Computed values

When Hf2MnSb2Ta3 (No. 6) is calculated with PBEsol, the electronic density of states near the Fermi level (within about 0.2 eV) is 0.721 states/eV per atom, the spin polarization around the Fermi energy is -15.64 % and the maximum local spin moment is 1.937 Bohr magnetons.
When Fe2Co2PdNi3 (Pmm2) (+4.5% shear strain between [100] and [010]) is calculated with MS2, the electronic density of states near the Fermi level (within about 0.2 eV) is 0.469 states/eV per atom, the spin polarization around the Fermi energy is -41.18 % and the maximum local spin moment is 3.072 Bohr magnetons.
When manganese arsenide (No. 194) (at the lattice parameters of MnSb) is calculated with optB88-vdW, the electronic density of states near the Fermi level (within about 0.2 eV) is 0.520 states/eV per atom, the Fermi-surface average of v_F is 4.938 10⁵ m/s, the spin polarization around the Fermi energy is 13.66 % and the maximum local spin moment is 3.528 Bohr magnetons. Experiment gives unstrained MnAs (NiAs type, P63/mmc) an ordered moment of 3.4 μB (for Mn).
When body-centered cubic gold is calculated with LDA (remark: doubtful), the electronic density of states near the Fermi level (within about 0.2 eV) is 0.275 states/eV per atom.
When tantalum mononitride (No. 194) (at the lattice parameters of MoN) is calculated with SCAN, the electronic density of states near the Fermi level (within about 0.2 eV) is 0.249 states/eV per atom.
When CuW (No. 221) is calculated with LDA+SOC, the electronic density of states near the Fermi level (within about 0.2 eV) is 1.050 states/eV per atom and the Fermi-surface average of v_F is 3.858 10⁵ m/s.
When N4Nb2TiZr (No. 12) (+2% strain along [100], no Poisson relaxation) is calculated with PBE, the electronic density of states near the Fermi level (within about 0.2 eV) is 0.370 states/eV per atom, the E(ε) − E(0) is 5.830 meV per atom and the uniaxial stress (+ tensile, − compressive) is 8.570 GPa.
When CaCu5-type lanthanum pentanickel is calculated with r2SCAN+rVV10, the electronic density of states near the Fermi level (within about 0.2 eV) is 0.690 states/eV per atom, the spin polarization around the Fermi energy is -55.51 % and the maximum local spin moment is 0.429 Bohr magnetons.
When FePd (No. 221) is calculated with r2SCAN (remark: not the ground state), the electronic density of states near the Fermi level (within about 0.2 eV) is 1.079 states/eV per atom, the Fermi-surface average of v_F is 3.598 10⁵ m/s, the spin polarization around the Fermi energy is -73.17 % and the maximum local spin moment is 3.235 Bohr magnetons. As measured, FePd (CuAu type, P4/mmm) has an ordered moment of 2.9 μB (for Fe, ordered state).
We ran PBE on As2BaPd2 (No. 12) (at the lattice parameters of BaNi2As2) and found that its electronic density of states near the Fermi level (within about 0.2 eV) is 0.734 states/eV per atom.
We ran PBEsol on rock salt chromium mononitride (remark: not the ground state) and found that its electronic density of states near the Fermi level (within about 0.2 eV) is 1.119 states/eV per atom, its Fermi-surface average of v_F is 2.606 10⁵ m/s, its spin polarization around the Fermi energy is 51.70 %, its G_VRH is 101.5 GPa, its Hill-averaged Young's modulus is 264.5 GPa and its C11 is 458.7 GPa. Experiment gives it a Young's modulus of 400 GPa (298 K). Experiment gives CrN (Fm-3m) a C11 of 540 GPa (film, X-ray diffraction strain analysis of a polycrystalline coating).
When La2O6PbTi (No. 123) is calculated with TPSS (remark: doubtful), the electronic density of states near the Fermi level (within about 0.2 eV) is 0.454 states/eV per atom.